Computed values

crystal	space group	theory	result	experiment
VReF6	P4/mmm	r2SCAN+U	maximum atomic magnetic moment μ_max 2.06 μ_B; saturation magnetization 0.00 T; E(lowest non-FM order) − E(FM) -173 meV per magnetic atom	-
KBaOsO4	I4mm	r²SCAN	density 6.93 g/cc; atomization energy per atom 5.13 eV per atom	-
InTaS3I	P2_1/m, no. 11	r2SCAN+rVV10	density 5.74 g/cc; decomposition energy ΔEd (compound minus competing phases) 118 meV atom⁻¹; atomization energy per atom 4.45 eV per atom; total density of states (TDOS) at EF 0.31 per eV per atom	-
CsNaSe	P4/nmm, no. 129	r2SCAN+rVV10	average volume per atom 32.8 A^3/atom	volume 33.56 Å³/atom (diffraction)
Mg2ScCr3S8	R-3m, no. 166	r²SCAN	maximum atomic magnetic moment μ_max 2.79 μ_B; saturation magnetization 0.00 T; E(lowest non-FM order) − E(FM) -2 meV per magnetic atom	-
Rb3NiO2	P42/mnm	r²SCAN	maximum atomic magnetic moment μ_max 0.82 μ_B; saturation magnetization 0.08 T; E(lowest non-FM order) − E(FM) 0.0 meV per magnetic atom	-
Cs2MnF5	P4/mmm, no. 123	r2SCAN+U+rVV10	maximum atomic magnetic moment μ_max 3.28 μ_B; saturation magnetization 0.00 T; E(lowest non-FM order) − E(FM) -39 meV per magnetic atom	-
ordered CsGa0.5Al0.5H3	C2/m, no. 12	HSE06	calculated minimum direct band gap 1.47 eV	-
SrRh2	Fd-3m, no. 227	PBE	formation energy from the elements -0.24 eV per atom	-
Cs7GdO4S	R3	PBE	average volume per atom 37.5 A^3/atom	-
LaNdSiS	I-4m2, no. 119	r2SCAN+rVV10	formation energy from the elements -1.62 eV per atom	-
Li12O5(O2)	Cmmm	r²SCAN	density 2.03 g/cc; decomposition energy ΔEd (compound minus competing phases) 64 meV atom⁻¹; atomization energy per atom 3.87 eV per atom	-